First-principles data

crystal & symmetry & case & method & remark & result & experimental value \\
\hline
ZrSnS4 & P-3m1 & - & DFT-PBE & - & calculated smallest valence-to-conduction band gap at the same k-point 1.483 eV & - \\
AlGaP2O8 & C2 & - & PBEsol0 & - & calculated smallest valence-to-conduction band gap at the same k-point 7.604 eV & - \\
Zr$_4$Se$_3$S$_5$ & Cm, No. 8 & - & PBE0@PBE & - & calculated smallest valence-to-conduction band gap at the same k-point 2.137 eV & - \\
Rb$_3$Cl$_2$Br & P$\bar{6}$m2, No. 187 & ε_[0001] = -1.2%, uniaxial & DFT-PBE & - & calculated smallest valence-to-conduction band gap at the same k-point 4.277 eV & - \\
Hf2ZrS6 & - & sheet, -2% biaxial strain in its plane & HSE06@PBE & - & calculated smallest valence-to-conduction band gap at the same k-point 1.984 eV & - \\
HfO2 & P42/nmc & +1.5% biaxial strain in the (001) plane, other dimensions held & GW (G0W0@LDA) & - & calculated smallest valence-to-conduction band gap at the same k-point 6.376 eV & unstrained HfO2 (monoclinic, P21/c): smallest direct gap = 5.61 eV (powder, 300 K, diffuse reflectance) \\
TiSiC2 & P63mc & - & DFT-PBE & - & calculated smallest valence-to-conduction band gap at the same k-point 1.223 eV & - \\
potassium tantalum oxide (K$_3$TaO$_8$) & I$\bar{4}$2m, No. 121 & - & DFT-r2SCAN & - & calculated smallest valence-to-conduction band gap at the same k-point 4.105 eV & - \\
Hf2ZrS2Se4 & - & sheet & HSE06@PBE & - & calculated smallest valence-to-conduction band gap at the same k-point 1.659 eV & - \\
KGeI$_3$ (potassium germanium triiodide) & R3m, No. 160 & same cell size and shape as TlGeI$_3$ & HSE06@PBE & - & calculated smallest valence-to-conduction band gap at the same k-point 1.390 eV & - \\
lead zirconium tin oxide (Pb$_2$ZrSnO$_6$) & I4mm, No. 107 & (001) in-plane biaxial strain of -0.5% & HSE03 & - & calculated smallest valence-to-conduction band gap at the same k-point 3.630 eV & - \\
sodium cadmium phosphide (NaCdP) & P6$_3$mc, No. 186 & - & DFT-PBE & - & calculated smallest valence-to-conduction band gap at the same k-point 0.285 eV & - \\
titanium tungsten oxide (TiWO$_5$) & I4mm, No. 107 & at 6 GPa & DFT-r2SCAN & - & calculated smallest valence-to-conduction band gap at the same k-point 1.165 eV & - \\
gallium indium oxide (GaInO$_3$) & C2/m, No. 12 & - & DFT-r2SCAN & - & calculated smallest valence-to-conduction band gap at the same k-point 2.143 eV & band gap = 3.3 eV (β-Ga2O3 type, approximate) \\
rutile germanium(IV) oxide & - & - & GW (G0W0@PBE) & - & calculated smallest valence-to-conduction band gap at the same k-point 4.053 eV & band gap = 4.68 eV (rutile, 10 K, optical absorption) \\
magnesium cadmium mercury selenide (MgCdHgSe$_3$) & P3m1, No. 156 & +1.6% equibiaxial strain in (11$\bar{2}$0), other strain components zero & HSE06@PBE & - & calculated smallest valence-to-conduction band gap at the same k-point 0.933 eV & - \\
HfSiO4 & P-421m & - & r2SCANh & - & calculated smallest valence-to-conduction band gap at the same k-point 4.602 eV & - \\
Li2TaNbS6 & R3 & - & WC & - & calculated smallest valence-to-conduction band gap at the same k-point 0.924 eV & - \\
calcium tin titanium oxide (Ca$_2$SnTiO$_6$) & P4/mmm, No. 123 & - & rSCAN & - & calculated smallest valence-to-conduction band gap at the same k-point 2.801 eV & - \\
SnGe$_2$Si$_2$ & R3m, No. 160 & at 1 GPa & HSE03 & - & calculated smallest valence-to-conduction band gap at the same k-point 0.297 eV & - \\
wurtzite InP & P63mc & +0.8% uniaxial strain along [1-100] & HSE06@PBE & - & calculated smallest valence-to-conduction band gap at the same k-point 1.381 eV & InP (P63mc): band gap = 1.42 eV (nanostructure, 300 K, photoluminescence) \\
hexagonal zinc monoselenide & - & - & DFT-PBEsol & - & calculated smallest valence-to-conduction band gap at the same k-point 1.067 eV & band gap = 2.8 eV (wurtzite) \\
α-quartz SiO2 & P3221 & - & PBE0 & - & calculated smallest valence-to-conduction band gap at the same k-point 8.707 eV & SiO2 (P42/mnm): optical gap = 8.75 eV (single crystal, 290 K, optical absorption threshold) \\
MnSbS$_3$ & R$\bar{3}$, No. 148 & (0001) in-plane biaxial strain of -1.6% & DFT-HSE06 & - & calculated smallest valence-to-conduction band gap at the same k-point 1.094 eV; maximum local spin moment 3.329 μ_B & - \\
cubic caesium tin bromide & - & (111) in-plane biaxial strain of -1.2% & GW (G0W0@PBE) & - & calculated smallest valence-to-conduction band gap at the same k-point 0.758 eV & - \\
YLuSi$_2$O$_7$ & C2, No. 5 & ε_[001] = -1.6%, uniaxial & HSE06@PBE & - & calculated smallest valence-to-conduction band gap at the same k-point 6.580 eV & - \\
InGa$_3$Se$_2$S$_2$ & P3m1, No. 156 & (10$\bar{1}$0) in-plane biaxial strain of +1.2% & HSE06@PBE & - & calculated smallest valence-to-conduction band gap at the same k-point 1.460 eV & - \\
In$_4$SbAs$_2$P & P$\bar{4}$2m, No. 111 & - & DFT-r2SCAN & doubtful: the gap is so narrow that the bands may be crossed or inverted & calculated smallest valence-to-conduction band gap at the same k-point 0.041 eV & - \\
Cd$_2$SSe & Pmn2$_1$, No. 31 & - & DFT (LDA) & - & calculated smallest valence-to-conduction band gap at the same k-point 0.629 eV & - \\
As$_4$S$_3$Se$_3$ & - & ultrathin sheet, both in-plane lattice constants changed by -1% & PBE+D3 & - & calculated smallest valence-to-conduction band gap at the same k-point 1.102 eV & - \\
LaYO$_3$ (lanthanum yttriate) & P3m1, No. 156 & ε_[1$\bar{1}$00] = -1.2%, uniaxial & HSE06@PBE & - & calculated smallest valence-to-conduction band gap at the same k-point 6.344 eV & - \\
BiSbTe3 & - & sheet, +6% biaxial strain in its plane & revPBE & - & calculated smallest valence-to-conduction band gap at the same k-point 0.963 eV & - \\